DFT results

[r2SCAN+rVV10] 3R-MoSe2: conduction-band effective mass = 0.62 m₀ [measured: MoSe2 (1H monolayer, P63/mmc): electron mass 0.8 m_e (monolayer, temperature dependence of Shubnikov-de Haas oscillation amplitude)]
[r2SCAN] Al2Se2ClBr in Pmm2: conduction-band effective mass = 0.99 m₀
[PBE+D3(BJ)] Sn5S2Se8 in P-3m1: conduction-band effective mass = 0.29 m₀
[PW91] ZnCdTe2 in P-4m2, (001) plane strained biaxially by -1%: conduction-band effective mass = 0.07 m₀
[RPBE] PbCd2S3 in Cc: conduction-band effective mass = 0.76 m₀
[PBE+U] beta-Zn2V2O7 in C2/m: conduction-band effective mass = 1.37 m₀
[LDA] WMoS3Se in P3m1, +1.2% biaxial strain in the (0001) plane: conduction-band effective mass = 0.36 m₀
[rSCAN] HfGeO4 in I-4m2: conduction-band effective mass = 0.51 m₀